Simulation summary

compound; space group; system; theory; remark; result
LaLuO3; R-3; site: La1; an estimate of Ce³⁺'s light (PBEsol ΔSCF and a learned potential's force constants, scaled to measurement); -; estimated photon energy of 5d → 4f emission from trivalent cerium 0.96 eV
triclinic Al4As2O11; P-1, triclinic; -; r2SCAN meta-GGA; -; "mass per unit volume 4.29 g cm⁻³; formation energy ΔEcp relative to the most competing phases 40 meV atom⁻¹; atomisation energy per atom 5.49 eV/atom"
(1 0 0)-oriented monoclinic Cu3Rh4V surface; C2/m, monoclinic; -; r2SCAN meta-GGA; -; E_vac − EF 4.9 eV
hexagonal Ag3Ni2O6; P63/mcm, hexagonal; -; r2SCAN meta-GGA; -; "maximum local moment m_max 0.11 Bohr magnetons; magnetisation μ0M 0.09 T; absolute value of the spin polarization at EF 96 %; E(lowest non-FM order) − E(FM) 18 meV per magnetic atom"
(0001)-oriented rhombohedral C8Pt2Ti9 surface; R-3m, rhombohedral; -; RPBE; on (0001), next to Pt and Ti; dissociative chemisorption energy of H2 with fragments on neighbouring sites at the RPBE level 0.19 eV
Ta3W12MoN24; Cm; -; r2SCAN meta-GGA; -; "shear modulus μ 196 GPa; tensile modulus 477 GPa"
Bi4Ti3O12; Pc; -; r2SCAN meta-GGA; -; "relative area of the most exposed facet family in the Wulff construction 20 %; Wulff shape flatness 1.04; elongation of the crystal's equilibrium form 1.03"
(1 0 0)-oriented monoclinic Ca4O9Ta2 surface; P21/c, monoclinic; -; r2SCAN meta-GGA; -; surface energy γ 1.2 J/m²
hexagonal W2N3 (ditungsten trinitride); P6322, hexagonal; -; r2SCAN meta-GGA; -; E_f -0.6 eV/atom
monoclinic Ir3Na2O8; C2/m, monoclinic; -; r2SCAN meta-GGA; -; average volume per atom 13 Å³/atom
(1 1 6)-oriented tetragonal IrLaRuSi2 surface; I-4m2, tetragonal; -; GGA-PBEsol; -; surface energy γ 1.9 J/m²
orthorhombic B2NbRu; Pnma, orthorhombic; -; r2SCAN meta-GGA; -; bulk modulus K 276 GPa
BaSrC3; P-1; (100) surface; r2SCAN+rVV10; -; surface energy γ 0.7 J/m²
triclinic Cu2O7W2; P-1, triclinic; -; r2SCAN meta-GGA; -; average volume per atom 14 Å³/atom
monoclinic Al4Ge3O12; C2/m, monoclinic; -; r2SCAN meta-GGA; -; average volume per atom 10 Å³/atom
Ru2ZnAl2; I4mm; -; r2SCAN meta-GGA; -; "mass per unit volume 7.94 g cm⁻³; formation energy ΔEcp relative to the most competing phases 109 meV atom⁻¹; atomisation energy per atom 4.74 eV/atom; DOS at the Fermi level 0.51 per eV per atom"